Computed values

formula & symmetry & case & expt. & method & remark & result \\
\hline
Cs$_3$F$_2$Br & P$\bar{3}$m1, #164 & - & - & HSE06 & - & calculated band-gap energy 5.4 eV \\
Cu2TeBr6 & R-3 & - & - & r²SCAN+D3(BJ) & - & cell volume per atom 28 Å³ per atom \\
Cs2ZnF4 & I4/mmm & - & - & PBEsol & - & electron effective mass 0.45 m_e \\
BaLa$_2$InN & P4/mmm, #123 & - & - & PET-OMat-S (machine-learned potential) & - & ΔH$_f$ -0.7 eV per atom \\
In$_3$Al$_2$P$_5$ & I$\bar{4}$m2, #119 & - & - & GFN1-xTB (tight binding) & without LO-TO splitting & highest-frequency Γ mode without LO–TO splitting 376 1/cm \\
BaTlSCl & R3m & - & - & r²SCAN+rVV10 & - & frequency of the highest optical mode at Γ in the computed cell 210.8 1/cm \\
WOCl$_4$ & I4, #79 & - & volume 23.94 Å³/atom (diffraction) & LDA & - & cell volume per atom 21 Å³ per atom \\
KTlI$_2$ & R3m, #160 & - & - & PET-OMat-S (machine-learned potential) & - & lowest zone-centre optic mode frequency (negative when imaginary) 34.73 1/cm \\
Ca$_2$Al$_3$GaTe$_8$ & Pm, #6 & - & - & r2SCAN & without LO-TO splitting & highest-frequency Γ mode without LO–TO splitting 357 1/cm \\
MgSrZn2O4 & I-42m & - & - & HSE06 & - & calculated band-gap energy 3.1 eV \\
IrPt & R$\bar{3}$m, #166 & - & - & HSE06 & doubtful: it includes the strain energy of another functional's geometry & ΔH$_f$ 0.1 eV per atom \\
Co2FePb & Fm-3m & - & - & SevenNet-0 (machine-learned potential) & - & cell volume per atom 14 Å³ per atom \\
WCo$_3$Al$_2$ & P4/mmm, #123 & +1.5% biaxial strain in the (001) plane, other dimensions held & - & r2SCAN & - & lowest zone-centre optic mode frequency (negative when imaginary) 121.0 1/cm \\
SnGe & I2$_1$2$_1$2$_1$, #24 & - & - & PET-MAD-S 1.6 (machine-learned potential) & metallic, and in good metals electrons carry most of the heat; the lattice part leaves out scattering by electrons, so may be too high & direction-averaged lattice contribution to the thermal conductivity at 300 K 12.76 W/(m·K); lattice thermal conductivity (κ$_{xx}$ + κ$_{yy}$ + κ$_{zz}$)/3 at 300 K with one isotope per element 13.33 W/(m·K) \\
HfNi$_6$Sn & P4/mmm, #123 & - & - & HSE06 & - & calculated band-gap energy 0.0 eV \\
HfVS2Te2 & P-3m1 & on the lattice of HfSnS2Te2 & - & rVV10 & - & magnetization M 0.2 μ_B/atom \\